Calculated properties

SrAl2ZrO6 (Imm2) (+1.6% biaxial strain in the (001) plane) was studied in rigid-ion Morse (force field), where its average volume per atom equals 10.8 Å3/atom.

AsY (Fm-3m) (lattice fixed to that of YSb) was studied in PET-OMat-S (machine-learned potential), where its bulk elastic modulus equals 29 GPa.

O6SnSr2Ti (Amm2) was studied in PBE+rVV10L, where its calculated band-gap energy equals 2.44 eV.

Cr2FH (P-4m2) (1.5 GPa) was studied in r²SCAN (remark: not the ground state), where its density of states within about 0.2 eV of the Fermi energy equals 0.835 states/eV per atom, its average Fermi velocity equals 1.896 10⁵ m/s, its spin polarization P close to the Fermi level equals 64.62 % and its largest single-site spin moment (m_max) equals 2.967 μ_B.

Within GGA-PBEsol, Mg3S3SeZn (Pmm2) is found to have an electron effective mass m* of 0.22 m₀.

CoCu2Ni (P3m1) ((0001) biaxial strain, ε = -2.4%) was studied in GGA-PBEsol, where its lattice constant a equals 2.421 Å, its lattice constant c equals 16.61 Å, its ρ equals 9.642 g/cm^3, its mean NN distance equals 2.417 Å, its shortest bond length from Cu to its first coordination sphere equals 2.421 Å and its d_max from Cu to its first coordination shell equals 2.554 Å.

Within PET-OMat-S (machine-learned potential), Au2Ni3Sn2 (Cm) (-1.6% uniaxial strain along [010]) is found to have a strain energy of 1.029 meV per atom and a σ_uniaxial (tensile > 0) of -1.215 GPa.

Within WC, Al2NiRu (P4/mmm) (strained +1.5% in shear between [100] and [001]) is found to have a density of states within about 0.2 eV of the Fermi energy of 0.351 states/eV per atom and an average Fermi velocity of 5.278 10⁵ m/s.

Experimentally, unstrained LaNi2 (Fd-3m) has a volume of 16.80 Å³/atom (diffraction). C15 LaNi2 (Fd-3m) ((111) biaxial strain, ε = +1%) was studied in GGA-PBE, where its average volume per atom equals 16.9 Å3/atom.

Within PBE+D3(BJ), HLi (Fm-3m) (under uniaxial strain of +3% in the [110] direction, other dimensions fixed) is found to have a strain energy of 2.150 meV per atom and a σ_uniaxial (tensile > 0) of 3.064 GPa.

Within GGA-PBEsol, B6TiW2 (R-3m) is found to have a bulk elastic modulus of 303 GPa.

Within GGA-PBEsol, NbO5Ta (P1) (P1 configuration, 67% heteroatomic pairs) is found to have a heat of formation of -2.83 eV/atom.

Within SCAN, TiAl (Pmmm) (P4/mmm order) (remark: doubtful: it includes the strain energy of another functional's geometry) is found to have a configurational energy (Pmmm ordering taken as zero) of -234.4 meV per atom.

When In (I4/mmm) is measured, the volume is 26.14 Å³/atom (diffraction). Within GGA-PBEsol, In (Pm-3m) is found to have an average volume per atom of 27.3 Å3/atom.

Within GGA-PBEsol, Ga2PSb (P-4m2) is found to have a bulk elastic modulus of 65 GPa.

Within PET-OMat-S (machine-learned potential), ordered Hg0.5Mg0.5Se (P63mc) is found to have a heat of formation of -0.71 eV/atom.

Within GGA-PBEsol, GaH2Te2Y (Pmm2) is found to have a density of states within about 0.2 eV of the Fermi energy of 0.198 states/eV per atom.

Within PBE+D3(BJ), Se3W (P4/mbm) (remark: doubtful: the gap is so narrow that the bands may be crossed or inverted) is found to have a calculated lowest direct bandgap of 0.385 eV.

ordered W0.25Mo0.75N (C2/m) was studied in PET-OMAD-S (machine-learned potential), where its average volume per atom equals 9.8 Å3/atom.

In the lab, ClCs (Pm-3m) shows a Poisson's ratio of 0.27 (cubic, polycrystal, 293 K), a longitudinal speed of sound of 2.82 km/s (ClCs type, 286 K, Hill average from single-crystal constants, ultrasonic pulse), a transverse speed of sound of 1.594 km/s (ClCs type, 286 K, Hill average from single-crystal constants, ultrasonic pulse) and a Debye temperature of 159 K (ClCs structure, 298 K, from elastic constants, from room-temperature elastic constants). Within GGA-PBEsol, alpha-ClCs is found to have a VRH Poisson's ratio of 0.255, a longitudinal wave velocity of the polycrystalline aggregate of 2.818 km s⁻¹, a transverse wave speed cT in a polycrystalline solid of 1.615 km s⁻¹ and an elastic Debye temperature θD of 165.6 K.

CdZnTe2 (P3m1) (+2% biaxial strain in the (0001) plane, other dimensions held) was studied in GLLB-SC, where its directional harmonic mean hole mass ⟨1/mh*⟩⁻¹ equals 0.221 m₀.

AlBaHSi (P3m1) ((10-10) biaxial strain, ε = +2%) was studied in HSE06@PBE, where its calculated lowest direct bandgap equals 1.596 eV.

Within mBJ, In2Ga2P3Sb (Cmm2) is found to have a calculated band-gap energy of 0.83 eV.

AlN4Sc2Y (Cm) ((100) biaxial strain, ε = +0.75%) was studied in LDA (remark: doubtful: the gap is so narrow that the bands may be inverted), where its directional harmonic mean hole mass ⟨1/mh*⟩⁻¹ equals 0.456 m₀.

Within LDA, PbPd3S4 (Pmmm) is found to have a density of states within about 0.2 eV of the Fermi energy of 0.369 states/eV per atom.

Within GGA-PBEsol, AlGaS3 (C2/m) is found to have a calculated lowest direct bandgap of 1.236 eV.

Experimentally, Mg0.2Zn0.8O (wurtzite, P63mc) has a band gap of 3.58 eV (film, 300 K, UV-Vis transmittance and reflectance). ordered Mg0.2Zn0.8O (R3m) ((10-10) biaxial strain, ε = -2%) was studied in GGA-PBEsol, where its calculated band-gap energy equals 0.87 eV.

Within optB86b-vdW, Al6CuRu2 (C2/m) (5 GPa) is found to have a density of states within about 0.2 eV of the Fermi energy of 0.211 states/eV per atom.

Within vdW-DF-cx, Al2BiRuSe6 (R3) (5 GPa) is found to have an average volume per atom of 21.4 Å3/atom.

Within PET-OMat-S (machine-learned potential), GeLi6Ni6SnZn2 (Fmm2) is found to have a bulk elastic modulus of 83 GPa.

GeMoSi3W (P4mm) ((001) biaxial strain, ε = -1%) was studied in GGA-PBE, where its density of states within about 0.2 eV of the Fermi energy equals 0.125 states/eV per atom.

AlB2N4Sc (P3m1) was studied in GGA-PBEsol, where its ρ equals 3.452 g/cm^3, its mean NN distance equals 1.668 Å, its lattice constant a equals 2.922 Å, its lattice constant c equals 9.730 Å and its avg. NN distance at the Sc site (4 neighbors) equals 1.998 Å.